Calculated properties

At the GGA-PBEsol level, Cd₆S₂Se₃Te (P31m) shows a calculated smallest direct gap of 0.728 eV.
According to BEEF-vdW, a neutral Ga-on-Ti antisite defect (Ga_Ti) in Fe₂GaTi (Fm3̄m) (supercell of 32 atoms) has a density of states within about 0.4 eV of the Fermi level of 0.876 states/eV per atom, a spin polarisation near the Fermi level of -47.19 % and a largest spin moment on one atom of 0.984 μB.
According to GAM, Co substituting for Pt in Nb2PtSi2 (C2/m) (1 in 6) (remark: doubtful: it includes the strain energy of another functional's geometry) has a substitution energy of -0.19 eV.
According to PET-OMat-S+D3(BJ) (machine-learned potential), a 2D sheet of BiBr₆Rh (C2) (number of layers: 2) has a cleavage energy of 0.21 J/m2.
According to GGA-PBEsol, a neutral H vacancy in Li2SrAsH (Cmcm) (40-atom cell) has a net spin moment of the cell of 1 μB and a largest spin moment on one atom of 0.058 μB.
At the optB88-vdW level, a neutral interstitial H atom (Hᵢ) in AgAuPdSc (I4̄m2) (supercell of 32 atoms) shows a density of states within about 0.4 eV of the Fermi level of 0.368 states/eV per atom.
At the r²SCAN level, the (11-20) surface of AgCu3Ni2Sn2 (R-3m) (6.4 Å film) (remark: doubtful) shows a density of states within about 0.2 eV of the Fermi level of 0.409 states/eV per atom.
At the r²SCAN level, the neutral Ga self-interstitial (Gaᵢ) in BaGa (P6₃/mmc) (supercell of 24 atoms, under barium-rich conditions) (remark: doubtful) shows a defect formation energy of 0.87 eV.
At the r²SCAN level, Ni substituting for Ir (site 1 of 3) in Y2Ir4CoSi3 (P-4m2) (1 in 16) shows a density of states within about 0.4 eV of the Fermi level of 0.484 states/eV per atom, a spin polarisation near the Fermi level of -2.30 %, a net spin moment of the cell of 7.705 μB and a largest spin moment on one atom of 2.014 μB.
At the r²SCAN+SOC level, La-site Y (Y_La) in BLaNPt (P4/nmm) (substituted fraction x = 1/8) shows a substitution energy of -0.06 eV.
At the GGA-PBEsol level, a neutral Se-on-Te antisite defect (Se_Te) in Se₃SiTe₃Y₈ (R3̄m) (supercell of 30 atoms) shows a density of states within about 0.4 eV of the Fermi level of 0.463 states/eV per atom.
According to r²SCAN, the (010) surface plane of Al₃CuRu₂ (Cmmm) (12.5 Å thick film) has a density of states within about 0.2 eV of the Fermi level of 0.339 states/eV per atom.
According to SevenNet-0 (machine-learned potential), Au₄Ba₃Cd₃Mg (Cm) has a shear modulus (Hill average) of 11.04 GPa, a Young's modulus (Hill average) of 30.16 GPa, a highest zone-centre vibration of the computed cell of 191.5 cm⁻¹, an energy of mixing from Ba3Mg4Au4 and Ba3Cd4Au4 in the Immm structure of -7.445 meV/atom, a Poisson's ratio (Hill average) of 0.367 and a longitudinal speed of sound in a polycrystal of 2.509 km/s.
At the GGA-PBEsol level, Sb substituting for Pt in L12 Fe3Pt (Pm-3m) (1 in 8) shows a lattice constant a of 3.676 Å, a mean distance from the doped site to its 12 nearest neighbours of 2.630 Å and a change in volume per atom of 0.204 %.
According to BEEF-vdW, Sn-site Te (Te_Sn) in pyrite-type tin dioxide (Pa3̄) (substituted fraction x = 1/8) (remark: doubtful: it includes the strain energy of another functional's geometry) has a substitution energy of 2.37 eV.
At the HSE level, the (100) surface of NbIr2Cu (I4/mmm) (5.9 Å film) shows a calculated band gap of 0.00 eV.
Measurements on Ag2CO3 (P21/m) find a = 4.852, b = 9.553, c = 3.255 Å (diffraction structure refinement, on the paper's own axes). At the GGA-PBEsol level, monoclinic silver carbonate shows a lattice constant a of 3.140 Å, a lattice constant b of 9.585 Å and a lattice constant c of 4.948 Å.
At the SOGGA level, Hf-site Nb (Nb_Hf) (13-fold site) in Hf₄Pd (I4/mmm) (substituted fraction x = 1/20) shows a substitution energy of 0.62 eV.
According to r²SCAN, a (100)-cut slab of FNbO₃Rb₂ (~10 Å thick, outermost Rb replaced by K) has an electron affinity of 3.18 eV.
According to GGA-PBEsol, the (0001) surface plane of Au₂Ga₂Sb (P6₃/mmc) (12.8 Å thick film) has a surface energy of 0.72 J/m2.
At the GGA-PBEsol level, the (100) surface plane of mercury selenide (Pmmn) (6.5 Å thick film) shows a mean distance to the nearest neighbour of 2.614 Å, a distance between the film's outermost nuclei of 4.675 Å and a shortest distance between two atoms of 2.560 Å.
At the r²SCAN level, the (100) surface plane of GeS₃Sc₄ (I4/mmm) (13.1 Å thick film) shows a density of states within about 0.2 eV of the Fermi level of 0.400 states/eV per atom.
According to r²SCAN, N-site O (O_N) (site 1 of 4) in HfN₈Zr₇ (P6̄m2) (dopant: O, 12.5%) has a lattice constant a of 3.175 Å, a lattice constant c of 22.04 Å, a mean distance from the doped site to its 6 nearest neighbours of 2.343 Å and a change in volume per atom of 0.173 %.
At the PBEsol+DMFT level, the (110) surface plane of AsNV₃ (Cmcm) (5.9 Å thick film) shows a largest lasting moment of a d shell in the paramagnet of 0.674 μB, a largest instantaneous moment of a d shell of 2.039 μB and a mass enhancement of the quasiparticles of 1.494.